DFT results

Compound; Space group; Functional; Atomic volume [Å^3/atom]; expt.
As1 Mn1 N1 U1; P4/nmm; DFT-r2SCAN; 17.2; -
CaEu2Te3; P-3m1; r2SCAN+rVV10; 33.7; -
yttrium chromium silver carbide (Y2CrAgC); P4/mmm; DFT-r2SCAN; 19.6; -
C2H6NO4RbS2; P21/c; r2SCAN+rVV10; 11.8; volume = 12.09 Å³/atom (diffraction)